{"compound": "hcp Ni", "space_group": "P63/mmc", "method": "WC", "magnetic moment [μB/atom]": 0.65, "experiment": "Ni (Fm-3m): saturation moment per atom = 0.6 μB (bulk)"}
{"compound": "MnHfSr₂O₆", "space_group": "P4/mmm, No. 123", "system": "under uniaxial strain of -3% in the [001] direction, other dimensions fixed", "method": "PBEsol", "remark": "not the ground state", "magnetic moment [μB/atom]": 0.30}
{"compound": "VTi₃O₈", "space_group": "Cm, No. 8", "method": "LDA", "magnetic moment [μB/atom]": 0.08}
{"compound": "hcp cobalt metal", "space_group": "P6₃/mmc, No. 194", "method": "PW91", "magnetic moment [μB/atom]": 1.56, "experiment": "saturation moment per atom = 1.8 μB (saturation magnetization)"}
{"compound": "B2 MnPd", "space_group": "Pm3̄m, No. 221", "method": "PBE", "remark": "not the ground state", "magnetic moment [μB/atom]": 2.24}
{"compound": "FeAgK₂F₆", "space_group": "Fm3̄m, No. 225", "method": "PBEsol", "magnetic moment [μB/atom]": 0.50}
{"compound": "FeVN₂", "space_group": "P4̄m2, No. 115", "system": "-3% strain applied along the [100] axis", "method": "PBEsol", "magnetic moment [μB/atom]": 0.12}
{"compound": "spinel iron thiochromite", "method": "PBEsol", "magnetic moment [μB/atom]": 0.29, "experiment": "saturation moment per atom = 0.2686 μB (normal spinel, single crystal, 4.2 K, SQUID magnetometry)"}
{"compound": "FeI₂ (iron diiodide)", "system": "2D form", "method": "LDA", "magnetic moment [μB/atom]": 1.33}
{"compound": "CuCo", "space_group": "P6̄m2, No. 187", "system": "(112̄0) in-plane biaxial strain of -2.4%", "method": "PW91", "magnetic moment [μB/atom]": 0.80}
{"compound": "TiVO4", "space_group": "P-421m", "method": "PBE", "magnetic moment [μB/atom]": 0.17}
{"compound": "NiPO₃", "system": "2D form", "method": "HSE06", "remark": "not the ground state", "magnetic moment [μB/atom]": 0.40}